DFT results

| compound | space group | case | method | calculated smallest direct gap [eV] | measured |
|---|---|---|---|---|---|
| chalcopyrite InLiTe2 | - | (110) biaxial strain, ε = +2.4% | DFT-HSE06 | 2.097 | unstrained InLiTe2 (chalcopyrite, I-42d): band gap = 1.46 eV |
| Ba2GeO4 | I4/mmm | - | DFT (LDA) | 2.999 | - |
| BeCdO4Zn2 | #160 | - | revM06 | 3.797 | - |
| BN | P-6m2 | - | DFT-r2SCAN | 5.138 | BN (hexagonal (h-BN), P63/mmc): smallest direct gap = 6.4 eV (film, 300 K, photocurrent spectroscopy) |